First-principles data

At the PET-OMAD-S (machine-learned potential) level, MgPbS$_2$ (C2/m, no. 12) shows a ΔE$_f$ of -0.97 eV/atom.
At the r2SCAN meta-GGA level, NaNbSe$_3$ (R$\bar{3}$, no. 148) (remark: doubtful) shows an average ε$_∞$ of 9.495 and a static refractive index n(0) averaged over directions of 3.082.
At the r2SCAN meta-GGA level, TiTaC (I4$_1$md, no. 109) shows an average DOS within approximately ±0.4 eV of the Fermi level of 0.570 states/eV per atom.
According to DFT (PBEsol), MgYScPd$_2$ (I$\bar{4}$m2, no. 119) has an average volume per atom of 20.5 Å³/atom.
At the r2SCAN meta-GGA level, HfPbO$_4$ (Pmmm, no. 47) shows a lowest zone-center optical phonon frequency (negative if imaginary) of 47.35 cm-1, a mean κ$_{lat}$ (T = 300 K) of 14.09 W/m·K and a lattice thermal conductivity (κ$_{xx}$ + κ$_{yy}$ + κ$_{zz}$)/3 at 300 K with one isotope per element of 14.13 W/m·K.
At the DFT (PBEsol) level, InSbO$_3$ (Pna2$_1$, no. 33) shows a speed of sound (shear waves, polycrystal) of 1.925 km/s and an elastic Debye temperature θ$_D$ of 242.0 K.
At the HSE06 hybrid DFT level, Sn$_2$TaNbO$_7$ (Cm, no. 8) ([001] axis strained uniaxially by +2%) shows a theoretical direct band gap of 2.808 eV.
According to r2SCAN meta-GGA, MgMn$_2$Au$_3$ (P4/mmm, no. 123) (remark: not the ground state) has an average DOS within approximately ±0.2 eV of the Fermi level of 0.394 states/eV per atom, a spin polarisation in the vicinity of the Fermi level of -29.72 % and a largest single-site spin moment (m$_{max}$) of 4.295 μB.
According to r2SCAN meta-GGA, BiSbOSe$_2$ (Cmc2$_1$, no. 36) has a mean nearest-neighbor distance d$_{NN}$(Sb) of 2.204 Å.
At the HSE03 level, Rb$_2$V$_2$Br$_3$Cl$_3$ (Pm, no. 6) (remark: not the ground state) shows a largest single-site spin moment (m$_{max}$) of 2.636 μB.
At the PET-MAD-S 1.6 (machine-learned potential) level, RbZn$_5$ (P6/mmm, no. 191) shows a ΔE$_f$ of 0.05 eV/atom.
At the HSE06 hybrid DFT level, AlB2-type TaB2 (P6/mmm) (-1% uniaxial strain along [11-20]) shows an average DOS within approximately ±0.2 eV of the Fermi level of 0.277 states/eV per atom, an average Fermi velocity of 10.44 10⁵ m/s, a strain-induced change in total energy of 1.635 meV per atom and a uniaxial stress σ (positive in tension) of -5.915 GPa.
According to GW (G0W0 from r2SCAN), In$_4$AlAs$_4$Sb (R3m, no. 160) (remark: doubtful: the result may have an error that comes from the set-up or the analysis) has a theoretical direct band gap of 0.520 eV.
According to r2SCAN meta-GGA, Ti$_2$MnB$_2$ (Cmmm, no. 65) has a lowest zone-center optical phonon frequency (negative if imaginary) of 230.2 cm-1.
According to r2SCAN+rVV10, LaScIn$_2$O$_6$ (R$\bar{3}$, no. 148) ([11$\bar{2}$0] axis strained uniaxially by +1.6%) has a strain-induced change in total energy of 2.163 meV per atom and a uniaxial stress σ (positive in tension) of 2.899 GPa.
At the DFT (PBEsol) level, Mo$_2$RuNi (Cmmm, no. 65) shows a lowest zone-center optical phonon frequency (negative if imaginary) of 82.41 cm-1, a λ$_e$-ph of 0.441 and an electronic mean free path at T = 300 K of 6.766 nm.
At the r2SCAN meta-GGA level, 6H-zinc sulfide (P6$_3$mc, no. 186) shows a ΔE$_f$ of -1.00 eV/atom. In experiments on ZnS (β, F-43m), the formation enthalpy is -203 kJ/mol, or -1.05 eV/atom.
According to r2SCAN meta-GGA, Fr$_2$MoOCl$_5$ (I4mm, no. 107) has an average volume per atom of 31.8 Å³/atom.
At the DFT (PBEsol) level, CsAg2ScP2O8 (P-3m1) shows a ΔE$_f$ of -2.07 eV/atom.
At the PET-MAD-S 1.6 (machine-learned potential) level, Rb$_2$AuH (R$\bar{3}$m, no. 166) shows a bulk elastic modulus of 12 GPa.
According to r2SCAN meta-GGA, Cs$_2$SiP$_2$ (Ibam, no. 72) has an average volume per atom of 33.4 Å³/atom. Experimentally, it has a volume of 32.66 Å³/atom (diffraction).
According to SevenNet-0 (machine-learned potential), Sr$_3$Lu$_4$O$_9$ (R3, no. 146) (remark: without LO-TO splitting) has a highest phonon wavenumber at q = 0 (without LO–TO splitting) of 644 cm-1.
According to r2SCAN meta-GGA, AuSn$_2$Sb (R3m, no. 160) has an average DOS within approximately ±0.2 eV of the Fermi level of 0.477 states/eV per atom, an average Fermi velocity of 8.787 10⁵ m/s, a direction-averaged Drude plasma frequency of 6.956 eV, an intraband plasma frequency ω$_p$ (E ∥ ab) of 5.849 eV, a ħω_p,c of 8.761 eV and a (ρλ)_avg over directions of 10.98 10⁻¹⁶ Ω m².
At the DFT (PBEsol) level, RuCu4 (R-3m) (remark: without LO-TO splitting) shows a highest phonon wavenumber at q = 0 (without LO–TO splitting) of 258 cm-1.
At the r2SCAN meta-GGA level, MgScTi (P4/nmm, no. 129) (in the unit cell of MgScZr) shows an average DOS within approximately ±0.2 eV of the Fermi level of 1.351 states/eV per atom, a direction-averaged Drude plasma frequency of 3.026 eV, an intraband plasma frequency ω$_p$ (E ∥ ab) of 3.426 eV, a ħω_p,c of 1.996 eV, a (ρλ)_avg over directions of 15.73 10⁻¹⁶ Ω m² and a basal-plane ρλ of 12.41 10⁻¹⁶ Ω m².
At the N12-SX level, Ga3BNSb3 (Amm2) shows a theoretical electronic band gap of 0.00 eV.
According to HSE06 hybrid DFT, Y$_2$AgO$_2$ (Fmmm, no. 69) has a theoretical electronic band gap of 0.00 eV.
At the PET-MAD-S 1.6 (machine-learned potential) level, MoPAs (Cmc2$_1$, no. 36) shows a lowest zone-center optical phonon frequency (negative if imaginary) of 137.9 cm-1.
According to MS-PBEl, CaZnP (C2/m, no. 12) has an electron effective mass of 0.39 mₑ.
According to PET-OMat-S (machine-learned potential), Hf$_2$Ti$_2$CN$_3$ (Pmm2, no. 25) (remark: without LO-TO splitting) has a highest phonon wavenumber at q = 0 (without LO–TO splitting) of 649 cm-1.
According to PET-MAD-S 1.6 (machine-learned potential), B$_3$AlP$_2$As$_2$ (R3m, no. 160) has an elastic constant C$_{44}$ of 76.44 GPa, a Poisson's ratio (Voigt–Reuss–Hill average) of 0.209, a H$_V$ (empirical estimate) of 12.65 GPa, a longitudinal wave velocity of the polycrystalline aggregate of 7.667 km/s, a speed of sound (shear waves, polycrystal) of 4.652 km/s and an elastic Debye temperature θ$_D$ of 627.0 K.
According to GFN1-xTB (tight binding), SnPbGe$_3$Si$_3$ (Pm, no. 6) ((001) biaxial strain, ε = +1.6%) (remark: without LO-TO splitting) has a highest phonon wavenumber at q = 0 (without LO–TO splitting) of 316 cm-1.